Computed values

Compound, Space group, System, Theory, Remark, Calculated minimum direct band gap [eV], experiment
BAl₅N₅P, P3m1, -, r2SCAN, -, 2.015, -
Be₂YN₂Cl, P6̄m2, ε_biax = +0.8% in the (0001) plane, GW (G0W0@PBE), -, 3.255, -
Ge5SiN8, Pm, "+1% uniaxial strain along [010], other dimensions held", PBEsol, -, 2.422, -
SiGe, Pm, under uniaxial strain of -1% in the [001] direction, WC, -, 0.319, -
GeBi2S2Te2, -, "sheet, +1.6% uniaxial strain in its plane, at right angles to a shortest lattice vector", r2SCAN, -, 1.198, -
chalcopyrite BeSnAs₂, -, "+1% [110] uniaxial strain, lateral dimensions fixed", PBE0@PBE, -, 1.949, -
pyrite-type SnO₂, -, -, PBE0@PBE, -, 3.186, "SnO2 (tetragonal, P42/mnm): band gap 3.54 eV (300 K)"
SnSi₅C₆, P3m1, -, GFN1-xTB (tight binding), -, 2.730, -
wurtzite InN, -, under uniaxial strain of -0.5% in the [0001] direction, HSEsol, -, 0.708, unstrained InN (P63mc): band gap 0.7 eV (photoluminescence)
Ge₃Si, P6₃mc, -, PBE, doubtful: the gap is so narrow that the bands may be crossed or inverted, 0.075, -
Mo₂STe₃, P3m1, -, GW (G0W0@PBE), -, 0.951, -
CdAs₂O₆, P3̄1m, "+3% equibiaxial strain in (0001), other strain components zero", PW91, -, 1.772, -